Calculated properties

* ZrBaO3 (I4/mcm, No. 140): evGW@r2SCAN calculated band gap 5.49 eV [observed: ZrBaO3 (Pm-3m): band gap 4.97 eV (powder, 295 K, diffuse reflectance)]